At the r2SCAN level, Pd2Si [P-62m] shows an enthalpy of formation of -0.68 eV atom⁻¹. As measured, it has a formation enthalpy of -240 kJ/mol (298 K). According to r²SCAN+rVV10, vanadium monotelluride [Pmmn, orthorhombic] (nonmagnetic calculation) has an enthalpy of formation of -0.27 eV atom⁻¹. According to HSE06, Sn3MnNa2O8 [R3m, rhombohedral] has an enthalpy of formation of -1.72 eV atom⁻¹. At the r2SCAN level, monazite-type CaSeO4 [P21/c] shows an enthalpy of formation of -1.81 eV atom⁻¹. In the lab, CaSeO4 (phase not stated) shows a formation enthalpy of -265.25 kcal/mol (298 K). According to r2SCAN, magnesium boron nitride [P4/mmm, tetragonal] has an enthalpy of formation of -0.97 eV atom⁻¹. At the r²SCAN+rVV10 level, ScO(OH) [Pmn21] shows an enthalpy of formation of -2.85 eV atom⁻¹. When ScO(OH) (orthorhombic) is measured, the formation enthalpy is -1093.3 kJ/mol (298 K). According to r2SCAN, AlFeTh [C2/m, monoclinic] has an enthalpy of formation of -0.20 eV atom⁻¹. According to r2SCAN, Sn2OF5 [C2/m, monoclinic] has an enthalpy of formation of -2.49 eV atom⁻¹. According to r2SCAN, Gd2Ru2O7 [Fd-3m] has an enthalpy of formation of -2.40 eV atom⁻¹. At the r2SCAN level, cubic spinel zinc germanate shows an enthalpy of formation of -1.71 eV atom⁻¹. At the r²SCAN+rVV10 level, SnFeAg2Se4 [Pmn21, orthorhombic] shows an enthalpy of formation of -0.28 eV atom⁻¹. Experimentally, SnFeAg2Se4 (phase not stated) has a formation enthalpy of -252.4 kJ/mol (298 K, EMF of galvanic cells). At the r2SCAN level, Ti2Cu3 [I4/mmm] shows an enthalpy of formation of -0.10 eV atom⁻¹. Measurements on Ti2Cu3 (I4/mmm) find a formation enthalpy of -46.8 kJ/mol, or -0.09701 eV/atom (calorimetry). According to r2SCAN, ordered Ta0.5Nb0.5O2 [C2/m, monoclinic] has an enthalpy of formation of -2.82 eV atom⁻¹. According to r2SCAN, rocksalt zirconium carbide has an enthalpy of formation of -1.00 eV atom⁻¹. Experimentally, it has a formation enthalpy of -44.4 kcal/mol (298 K). At the PBEsol level, TiMg2Y2 [I4/mmm, tetragonal] shows an enthalpy of formation of 0.04 eV atom⁻¹. At the r2SCAN level, Fe4HfAs2 [P42/mnm, tetragonal] shows an enthalpy of formation of -0.28 eV atom⁻¹. At the r²SCAN+rVV10 level, NH4Ni(HCO2)3 [P63] shows an enthalpy of formation of -0.88 eV atom⁻¹. At the r2SCAN level, Cr3Sc2Si4 [P41212, tetragonal] shows an enthalpy of formation of -0.53 eV atom⁻¹. According to r2SCAN, TlPd5Se [P4/mmm, tetragonal] has an enthalpy of formation of -0.26 eV atom⁻¹. According to r²SCAN+U+rVV10, PtCu2Y2SrBa2O10 [C2/m, monoclinic] has an enthalpy of formation of -2.52 eV atom⁻¹. At the r2SCAN level, Ti4MoCo [Cmmm] shows an enthalpy of formation of -0.12 eV atom⁻¹. According to r2SCAN, GaMn5 [Cmmm, orthorhombic] has an enthalpy of formation of -0.10 eV atom⁻¹. At the r²SCAN+rVV10 level, Ru3Y2Ge5 [Ibam, orthorhombic] shows an enthalpy of formation of -0.69 eV atom⁻¹. According to r2SCAN, post-perovskite aluminum oxide has an enthalpy of formation of -3.02 eV atom⁻¹. When Al2O3 (phase not stated) is measured, the formation enthalpy is -1676 kJ/mol (298.15 K).